First-principles data

Calculations on the (10-10) surface of wurtzite AlP (P63mc) (16.7 Å film) with r2SCAN yield an ionization energy of 5.9 eV.
With LAK, we obtain for a two-dimensional crystal of Ge4 H1 a theoretical band gap of 0.8 eV.
Calculations on a sheet of NiPS3 with r2SCAN (remark: not the ground state) yield an ionization energy of 5.8 eV.
Calculations on V$_{\mathrm{Al}}^{0}$ (next to 6 Al and 4 Ir) in Al4 Ir2 Mo1 Ru2 (P3m1) (36-atom cell, from the pure elements) with PET-MAD-S 1.6 (machine-learned potential) (remark: doubtful: a label or description may not fit the structure that was computed) yield a defect formation energy of 2.3 eV.
Calculations on SnSi7Ge8 (F-43m) with MACE-MPA-0 (machine-learned potential) yield a bulk modulus of 70 GPa.
With r2SCAN+D3(BJ), we obtain for a two-dimensional crystal of Ga1 In1 Se1 Te1 (R3m) (2 layers) a hole mass (harmonic mean over directions) of 2.590 m_e.
Calculations on V$_{\mathrm{Ti}}^{0}$ (site 2 of 2) in O9 Pb3 Ti2 Zr1 (P4mm) (30-atom cell, from the pure elements) with PBE yield a defect formation energy of 12.0 eV.
With PW91, we obtain for a two-dimensional crystal of Pb1 Se1 (Cmcm) (1 layer) an ionization energy of 4.5 eV.
Calculations on Ti2VC3 (Immm) with GFN1-xTB (tight binding) yield a transverse speed of sound in a polycrystal of 4.839 km/s and an elastic Debye temperature of 766.4 K.
With PBE, we obtain for ZrTiO4 (I-4m2) (remark: doubtful: it includes the strain energy of another functional's geometry) an energy of formation of -3.2 eV/atom. When ZrTiO4 (alloy, Pbcn) is measured, the formation enthalpy is -2024 kJ/mol (298.15 K, oxide-melt solution calorimetry).
Calculations on Mo1 Te4 W1 (Pmmn) with HSE06 yield a theoretical band gap of 1.2 eV.
Calculations on a (1 1 0)-oriented Bi1 Co1 Ti1 surface (F$\bar{4}$3m) (4.2 Å film) with LDA yield an electron affinity of 4.3 eV.
With HSE06@PBE, we obtain for Ge1 La1 O8 Si1 Ta1 (I$\bar{4}$m2) a theoretical band gap of 5.1 eV.
With PBEsol, we obtain for W2MoS3O6 (Cmmm) a density of states within about 0.4 eV of the Fermi level of 0.313 states/eV per atom.
Calculations on the (10-10) surface of Zr2AlN (P63/mmc) (11.2 Å film) with PBEsol yield a surface energy of 2.4 J/m2.
Calculations on the (100) surface of LiBiSeTe (Pmn21) (4.5 Å film) with SCAN yield an ionization energy of 5.0 eV.
Calculations on V$_{\mathrm{S}}^{0}$ (6-fold site) in Nb3 S4 (P6$_{3}$/m) (28-atom cell, S-rich) with r2SCAN yield a defect formation energy of 3.6 eV.
Calculations on Pb$_{\mathrm{Bi}}$ in NiAs-type NiBi (1 in 16) with LAK (remark: doubtful: it includes the strain energy of another functional's geometry) yield a substitution energy of 0.0 eV.
Calculations on Cd2TeSe (R3m) with Stillinger-Weber (force field) yield a volume of 31 Å³/atom.
With PW91, we obtain for Cl$_{\mathrm{Se}}$ in Hf1 S1 Se1 (P$\bar{6}$m2) (1 in 8) (remark: doubtful: it includes the strain energy of another functional's geometry) a substitution energy of -0.9 eV.
Calculations on the (110) surface of zinc-blende BeS (F-43m) (5.2 Å film) with r2SCAN yield a mean distance to the nearest neighbour of 2.045 Å, a distance between the film's outermost nuclei of 3.617 Å and a shortest distance between two atoms of 2.020 Å.
With PBEsol, we obtain for a (010)-oriented slab of In1 Sn1 (about 10 Å thick ({110} on the underlying cubic axes)) (remark: doubtful) a density of states within about 0.2 eV of the Fermi level of 0.462 states/eV per atom.
Calculations on Ga1 In3 Se1 Te3 (Immm) with r2SCAN yield a theoretical band gap of 0.0 eV.
With PBE, we obtain for Na1 Pd3 (I4/mmm) (remark: doubtful) a density of states within about 0.4 eV of the Fermi level of 0.902 states/eV per atom.